trigonal ordered MgGa1.5Al0.5N2 (space group #156) / HSE06 / magnetic moment: 0.00 μ_B/atom
trigonal Al2GaPt2 (space group #164) / r2SCAN / ρ_calc: 10.60 g/cm^3 / energy above the convex hull of competing phases: 14 meV atom⁻¹ / DOS at EF: 0.16 per eV per atom
tetragonal AgAlO2 (silver aluminate) (space group #122), gap: HSE06, wavelength: 532, thickness: 500 / r2SCAN with independent particles and HSE06's gap, at long wavelengths / long-wavelength refractive index (IPA): 1.89 / long-wavelength birefringence in the independent-particle approximation: 0.011
orthorhombic AuPb2BaO6 (space group #65), wavelength: 633, thickness: 200 / PBEsol / color coordinate b*: 0.00 / C*ab: 1 / solar absorptance αs (flat surface): 74 % / visible light transmittance of a film 200 nm thick: 2 % / hyperbolic bandwidth: 0.54 eV / reflectance difference between polarizations at 633 nm: 17 points
tetragonal AlNaTe2 (space group #122) / r2SCAN / ρ_calc: 3.74 g/cm^3 / E_coh: 3.14 eV per atom
perovskite holmium scandate / r2SCAN, harmonic / oxygen mean force constant ⟨F⟩ calculated with r2SCAN: 181 N/m
NaCl-type sodium iodide, temperature: 300 / Boltzmann equation in r2SCAN+rVV10 / average lattice thermal conductivity at 300 K (r2SCAN+rVV10): 2.15 W/mK; vs expt.: thermal conductivity = 1.33 W/(m K) (NaCl structure, 298 K)
orthorhombic PbSe (lead selenide) (space group #63) / r2SCAN+rVV10 / frequency of the lowest Γ-point optical mode: 19 cm-1 / highest Γ-point phonon frequency including LO–TO splitting: 170 cm-1 / average polar-mode frequency ⟨ω⟩: 20 cm-1
cubic SnNiSc (space group #216) / r2SCAN / average volume per atom: 19.2 Å³ per atom; vs expt.: SnNiSc (Pnma): volume = 18.03 Å³/atom (diffraction)
NaH (space group P63/mmc) / HSE06 / calculated direct band gap: 3.73 eV
rhombohedral Pb2InTaO6 (lead indium tantalate) (space group #146) / a calculation of effective masses (r2SCAN on HSE06's structure, without spin-orbit coupling) / r²SCAN mean hole effective mass mh*: 1.76 m0 / electron density-of-states effective mass: 0.84 m0 / electron effective mass in the lightest direction: 0.38 m0 / electron effective mass in the heaviest direction: 0.41 m0 / energy separation to the next conduction band at the CBM: 1.19 eV / hole DOS mass: 4.88 m0
tetragonal Pt2Ge (space group #139) / PBEsol / Allen–Dynes logarithmic average frequency: 8.6 meV / electron–phonon coupling constant times mean square phonon energy: 46 meV²
rhombohedral InKS2 (space group #166) / r2SCAN / ρ_calc: 3.77 g/cm^3
cubic ZrLiKF6 (space group #216) / r2SCAN / static εr: 7.2
CdICl (space group P3m1) / r2SCAN+rVV10 / magnetic moment: 0.00 μ_B/atom
monoclinic LuCsF4 (space group #14) / HSE06 / calculated direct band gap: 8.06 eV